First-principles data

formula; symmetry; system; experiment; method; remark; result
Ru; Fm-3m; -; "Ru (hcp, P63/mmc): Poisson's ratio = 0.25 (298 K, annealed), longitudinal speed of sound = 6534 m/s, transverse speed of sound = 3740 m/s; Ru (hexagonal, P63/mmc): Debye temperature = 600 K"; DFT (PBE); -; "single-crystal elastic constant C44 242.2 GPa; Poisson's ratio (Hill) 0.253; longitudinal wave speed cL in a polycrystal 6.782 km s⁻¹; transverse elastic wave velocity in the polycrystal 3.902 km s⁻¹; Debye temperature (elastic) 537.1 K"
WC-type MoN; -; -; MoN (P63mc): band gap = 0 eV (a metal, no gap); MS2; -; computed energy band gap 0.00 eV
Bi2Te3; R-3m; -; formation enthalpy = -77.4 kJ/mol (298 K); PBE+D3(BJ); -; heat of formation -0.23 eV atom⁻¹
ZrScInC; P6̄m2; -2% biaxial strain in the (10-10) plane; -; DFT (PBEsol); -; mean atomic volume 17.4 A^3/atom
alpha-Si₃N₄; P31c; +3% biaxial strain in the (11-20) plane; -; DFT (PBE); doubtful; hole effective mass (harmonic mean over directions) 1.512 m0
K2NaAlF6; Fm-3m; -2.25% biaxial strain in the (111) plane; -; DFT (PBEsol); -; computed smallest direct gap 7.195 eV
Mg₃ZnO₄; C2/m; +0.5% biaxial strain in the (001) plane; -; rigid-ion Morse (force field); without LO-TO splitting; highest phonon wavenumber at q = 0 (without LO–TO splitting) 691 cm^-1
Bi₂Te₂Se; -; 2D form; -; DFT-LDA; -; hole effective mass (harmonic mean over directions) 0.296 m0
hexagonal Na3Sb; P63/mmc; +1.5% biaxial strain in the (0001) plane, other dimensions held; -; WC; without LO-TO splitting; highest phonon wavenumber at q = 0 (without LO–TO splitting) 199 cm^-1
MgHgS₂; R3m; -2.4% uniaxial strain along [11-20]; -; HSE06@PBE; -; computed smallest direct gap 1.724 eV
In₅GaAl₂N₈; Cm; -3.6% biaxial strain in the (001) plane, other dimensions held; -; CHGNet 0.3.0 (machine-learned potential); -; "energy difference ΔE with respect to the unstrained lattice 36.13 meV atom⁻¹; mean in-plane stress (negative in compression) -12.75 GPa"
spinel Mg₂VO₄; -; +2.4% shear strain between [001] and [110]; -; DFT-LDA; doubtful; "density of states within about 0.4 eV of the Fermi energy 0.378 states/eV per atom; near-EF spin polarization 97.12 %"
SnMoN₂Br₂; P6̄m2; -; -; DFT (PBE); -; near-EF spin polarization 29.71 %
Hf₂AuAl₃; R3̄m; -; -; vdW-DF-cx; -; density of states within about 0.2 eV of the Fermi energy 0.701 states/eV per atom
Sn₃SiO₈; C2/m; on the lattice of Ge3SiO8; -; DFT (PBE); -; static εr 12.0
zinc blende NbN; -; -; -; DFT (r2SCAN); -; "density of states within about 0.2 eV of the Fermi energy 0.679 states/eV per atom; avg. Fermi velocity vF 3.816 10⁵ m/s; total energy with respect to the NaCl-type structure 241.6 meV atom⁻¹"
GeSi2C2; Imm2; -; -; rev-vdW-DF2; -; heat of formation 0.58 eV atom⁻¹
FeCoGa₂; P4/mmm; on the lattice of FePtGa2; -; DFT (PBEsol); -; magnetization M 0.15 μ_B/atom
Si₆Ge₅Sn; P3m1; -; -; MACE-MPA-0 (machine-learned potential); -; bulk modulus B0 75 GPa
rock salt SnS; -; -; "SnS (Pnma): longitudinal speed of sound = 3.715 km/s (ultrasonic pulse echo), transverse speed of sound = 1701 m/s (ultrasonic pulse echo); SnS (phase not stated): Debye temperature = 270 K (80 K)"; DFT-LDA; -; "longitudinal wave speed cL in a polycrystal 4.543 km s⁻¹; transverse elastic wave velocity in the polycrystal 2.534 km s⁻¹; Debye temperature (elastic) 295.6 K"
InAlO₃; R3; -; -; PBE+D4; doubtful: it includes the strain energy of another functional's geometry; total energy minus that of the R32 configuration in which 75% of pairs are unlike 0.941 meV atom⁻¹
Sc₃AlN₄; P2/c; -; -; MACE-MPA-0 (machine-learned potential); -; relative energy E_rel (reference: I4/mmm ordering) -24.85 meV atom⁻¹
KLiH₂S₂; P4̄m2; -; -; BLYP; doubtful; hole effective mass (harmonic mean over directions) 1.198 m0
In₂GaAlS₆; Cm; +2% biaxial strain in the (010) plane; -; DFT (PBEsol); -; mean atomic volume 22.5 A^3/atom
HfNb7C2N6; Pmm2; -; -; revTPSS; -; computed energy band gap 0.00 eV
Ti₂CrMoAl₁₂; P4/mmm; +1.5% uniaxial strain along [100]; -; MACE-MPA-0 (machine-learned potential); -; "energy difference ΔE with respect to the unstrained lattice 1.004 meV atom⁻¹; tension-positive uniaxial stress 1.428 GPa"
NbSiC₂; P6₃mc; -; -; DFT (PBEsol); -; "mass density 4.956 g/cm³; mean nearest-neighbour distance 1.955 angstrom; cell length a 3.186 angstrom; length of lattice vector c 11.05 angstrom; average distance from the Nb site to its 4 nearest neighbors 2.069 angstrom"
Hf2Co12P7; P-6; spins ferromagnetic; -; DFT (PBEsol); -; "density of states within about 0.4 eV of the Fermi energy 0.752 states/eV per atom; near-EF spin polarization -14.04 %; largest single-site spin moment (m_max) 0.612 Bohr magnetons"
AuO₂; R3̄m; -; -; MACE-MPA-0 (machine-learned potential); doubtful: it includes the strain energy of another functional's geometry; heat of formation 0.02 eV atom⁻¹
rhombohedral BiFeO₃; -; +1.2% biaxial strain in the (0001) plane; unstrained BiFeO3 (R3c): volume = 12.40 Å³/atom (10 K, diffraction); MACE-MPA-0 (machine-learned potential); -; mean atomic volume 13.4 A^3/atom
InGaN₂; R3m; -; -; SevenNet-0 (machine-learned potential); -; mean atomic volume 13.9 A^3/atom
Na₃AuO; Pm3̄m; -; -; SevenNet-0 (machine-learned potential); without LO-TO splitting; highest phonon wavenumber at q = 0 (without LO–TO splitting) 329 cm^-1